Calculated properties

| compound | space group | system | expt. | functional | remark | result |
|---|---|---|---|---|---|---|
| Mg2Sn3O8 | C2/m, monoclinic | - | - | GGA-PBEsol | - | crystallographic density D_x 5.439 g/cm3; average nearest-neighbour interatomic distance 2.043 Å; unit cell dimension a 10.04 Å; unit cell dimension b 6.140 Å; lattice constant c 5.367 Å; interaxial angle β in the conventional cell 100.6 deg |
| Nb3CrO8 | Immm, orthorhombic | - | - | SevenNet-l3i5 (machine-learned potential) | - | bulk modulus B_0 180 GPa |
| KMgBiH6 | P3m1 | - | - | GGA-PBEsol | - | bulk modulus B_0 11 GPa |
| Ni6BSi2 | P-62m, hexagonal | uniaxially strained by +1.6% along [0001] | unstrained Ni6BSi2 (P-62m): volume = 10.38 Å³/atom (diffraction) | GGA-PBEsol | - | V/N 10.0 Å³/atom |
| Hf5NbC6 | C2/m, monoclinic | biaxially strained by +1% in the (001) plane | - | GGA-PBE | - | calculated band gap E_g 0.00 eV |
| In4PAs3 | Pmm2, orthorhombic | - | - | PET-OMat-S (machine-learned potential) | - | V/N 28.8 Å³/atom |
| CrPdOSe | Pm, monoclinic | uniaxially strained by +0.8% along [001] | - | DFT-LDA | - | magnetic moment 0.00 μB/atom |
| L10 AuCu | - | - | - | GGA-PBE | without LO-TO splitting | maximum zone-center phonon frequency (no LO-TO splitting) 185 cm^-1 |
| h-ZrRuP | P-62m | - | - | revPBE | - | E_f -1.10 eV atom⁻¹ |
| NaAuO | Cmme, orthorhombic | - | - | MACE-MPA-0 (machine-learned potential) | without LO-TO splitting | maximum zone-center phonon frequency (no LO-TO splitting) 559 cm^-1 |
| AgCu2Sn | Pmm2, orthorhombic | - | - | GGA-PBE | - | E_f 0.09 eV atom⁻¹ |
| Ta5HfC3Si3 | Cm, monoclinic | - | - | GGA-PBEsol | - | DOS near E_F (about ±0.4 eV) 0.401 states/eV per atom |